Calculated properties

Calculations on zincblende Sn₀.₅Ge₀.₅ with GFN1-xTB (tight binding) yield an atomic volume of 28.3 Å^3/atom. With DFT (PBEsol), we obtain for MgZrBi₂ (R3̄m) an atomic volume of 26.8 Å^3/atom. Calculations on CsCl-type CoTi with DFT (PBE) yield an atomic volume of 13.2 Å^3/atom. With PET-OMat-S (machine-learned potential), we obtain for SnP₃ (tin triphosphide) (R3̄m) (uniaxially strained by +1.5% along [0001]) an atomic volume of 21.6 Å^3/atom. Experiment gives unstrained SnP3 (R-3m) a volume of 20.65 Å³/atom (diffraction).